We ran LDA on a V_Ge^{0} center (site 1 of 2) in Si3CGe2 in P3m1, trigonal (24 atoms per supercell, pure elements as reference) (remark: doubtful: it includes the strain energy of another functional's geometry) and found that its formation energy is 2.26 eV. Measurements on KNbO3 (P4mm) find a volume of 12.98 Å³/atom (diffraction). When rhombohedral perovskite potassium metaniobate is calculated with SevenNet-0+D3(BJ) (machine-learned potential), the volume is 13.3 Å³/atom. When Ca3SiO in Imma, orthorhombic is calculated with PBEsol, the formation energy is -1.55 eV/atom. When an Ag_Si center in zinc orthosilicate phase II (1 out of 8) is calculated with BEEF-vdW, the net spin moment of the cell is 3 μB and the largest spin moment on one atom is 0.746 μB.